DFT results

With DFT-PBE, we obtain for a (110) surface slab of iron platinum (FePt) (approximately 8 Å thick) a magnetic moment per atom of 1.69 μB per atom.

With DFT-PBEsol, we obtain for the MnFeNi2 (100) surface [#119] (thickness t = 7.0 Å) (remark: not the ground state) a magnetic moment per atom of 1.92 μB per atom.

Calculations on a sheet of CoCl2 [P-3m1] (3 layers) with rev-vdW-DF2 yield a magnetic moment per atom of 1.00 μB per atom.

With DFT-PBEsol, we obtain for B2 VFe a magnetic moment per atom of 0.38 μB per atom. As measured, it has a saturation moment per atom of 0.49 μB (CuZn type, 0 K, ordered state).

Calculations on a (101) film of Ni2TlS2 (about 7 Å thick, with O for the outermost S) with r2SCAN+rVV10 yield a magnetic moment per atom of 0.47 μB per atom.

Calculations on iron tribromide (FeBr3) [#148] with DFT (LDA) yield a magnetic moment per atom of 1.20 μB per atom.

With DFT (LDA), we obtain for a sheet of VBr3 [R-3] (1 layer) a magnetic moment per atom of 0.50 μB per atom.

With rev-vdW-DF2, we obtain for CrOBr [Pmmn] a magnetic moment per atom of 1.00 μB per atom.

Calculations on B2 FeCo [#221] with DFT-PBEsol yield a magnetic moment per atom of 2.24 μB per atom. Experiment gives it a net moment of 2.42 μB/atom (at room temperature, by vibrating sample magnetometry, on an annealed powder).

Calculations on an atomically thin sheet of Zn3CoBr8 with DFT (r2SCAN) yield a magnetic moment per atom of 0.25 μB per atom.

Calculations on the (110) surface of D03 Fe3Ga [Fm-3m] (6.0 Å film) with DFT-PBEsol yield a magnetic moment per atom of 1.74 μB per atom.

With PW91, we obtain for Fe5Co2Pd3 [#123] a magnetic moment per atom of 1.91 μB per atom.

With DFT-PBEsol, we obtain for LaNd3Zr4O14 [#166] a magnetic moment per atom of 0.41 μB per atom.

With PBE+D3, we obtain for an atomically thin sheet of CuSnO2 a magnetic moment per atom of 0.19 μB per atom.

Calculations on the NaCrSe2 (11-20) surface [#166] (thickness t = 7.3 Å) with DFT (r2SCAN) yield a magnetic moment per atom of 0.75 μB per atom.

With DFT-PBE, we obtain for the CoPd (11-20) surface [#166] (thickness t = 4.0 Å) a magnetic moment per atom of 1.15 μB per atom.

With DFT-PBE, we obtain for the GdFe2Sb2 (101) surface [#139] (thickness t = 3.8 Å) a magnetic moment per atom of 2.44 μB per atom.

With DFT-PBEsol, we obtain for the RhCo (010) surface [#38] (thickness t = 7.4 Å) a magnetic moment per atom of 1.16 μB per atom.

Calculations on hcp Ni [P63/mmc] with DFT-PBE yield a magnetic moment per atom of 0.64 μB per atom. Experimentally, Ni (Fm-3m) has a saturation moment per atom of 0.6 μB (bulk value).

With DFT-PBE, we obtain for the (0001) surface of VAlO3 [R-3] (4.5 Å film) a magnetic moment per atom of 0.40 μB per atom.

Calculations on Ir2Co3 [#12] with DFT-PBE yield a magnetic moment per atom of 1.09 μB per atom.

Calculations on the HfVO4 (110) surface [#109] (thickness t = 7.1 Å) with DFT-PBE yield a magnetic moment per atom of 0.17 μB per atom.

With DFT (r2SCAN), we obtain for an atomically thin sheet of CrPtSe4 a magnetic moment per atom of 0.42 μB per atom.

With DFT-PBE, we obtain for the (100) surface of Mn2AlSb [P21] (9.9 Å film) a magnetic moment per atom of 1.30 μB per atom.